Formula & Space group & System & Functional & Remark & Result & experiment \\
\hline
Pb4SeS3 & Cmmm & - & vdW-DF-cx & doubtful: it includes the strain energy of another functional's geometry & formation energy -0.7 eV per atom & - \\
ZrPbAl2O6 & R3 & R3 atomic arrangement with 23% mixed pairs & DFT-r2SCAN & doubtful & energy relative to the R3 order with 100% unlike pairs 75.12 meV/atom & - \\
Sn3GaIn2Ag2 & C222 & +2% (100) biaxial strain, out-of-plane dimension fixed & DFT-HSE06 & doubtful: it relaxed to a cell whose proportions differ from the given one's by over 8% & density of states within about 0.2 eV of the Fermi level 0.346 states/eV per atom; energy relative to the unstrained cell 6.227 meV/atom; mean in-plane stress, positive in tension 2.086 GPa & - \\
SiO2 & Ia-3d & biaxial ε_∥ = -0.75%, (111) plane & DFT-r2SCAN & - & volume 17 Å³ per atom & unstrained SiO2 (P3121): volume 12.62 Å³/atom (diffraction) \\
IrFeN4 & P2_12_12 & - & DFT-HSE06 & - & density of states within about 0.4 eV of the Fermi level 0.144 states/eV per atom & - \\
Si5GeSb8 & Cc & - & DFT-PBEsol & - & volume 28 Å³ per atom & - \\
Pb5Se4Te & Immm & - & DFT-r2SCAN & doubtful & mean electron effective mass 0.16 electron masses & - \\
As7PS12 & Pm & fixed Sb7PS12 cell & HSE06+D3 & - & computed band gap 1.5 eV & - \\
Cd2Ca3Ge4 & C2/m & - & SevenNet-0 (machine-learned potential) & - & lowest optical phonon at the zone centre (negative if imaginary) 31.28 cm⁻¹ & - \\
Mn2CrSiS6 & R3 & - & SevenNet-0 (machine-learned potential) & - & shear modulus (Hill average) 29.84 GPa; Young's modulus (Hill average) 78.47 GPa; elastic constant C11 103.8 GPa; elastic constant C12 54.40 GPa; elastic constant C13 50.65 GPa; elastic constant C33 116.6 GPa & - \\
Cd5FeY & P4/mmm & - & DFT-PBEsol & not the ground state & longitudinal speed of sound in a polycrystal 3.692 km/s; transverse speed of sound in a polycrystal 1.927 km/s; elastic Debye temperature 231.1 K & - \\
VRbCl6 & C2/m & - & BLYP+U & - & computed smallest direct gap 1.135 eV & - \\
TiZrN2 & Cm & - & DFT-PBEsol & - & formation energy -1.9 eV per atom & - \\
Mo3GaC2 & P63/mmc & - & DFT-r2SCAN & - & volume 12 Å³ per atom & - \\
Al4V2Y & I4/mmm & - & MACE-MPA-0 (machine-learned potential) & - & bulk modulus 104 GPa & - \\
dimorphite (As4S3) & Pnma & -1% biaxial strain in the (001) plane & rev-vdW-DF2 & - & volume 25 Å³ per atom & unstrained As4S3 (Pnma): volume 26.08 Å³/atom (diffraction) \\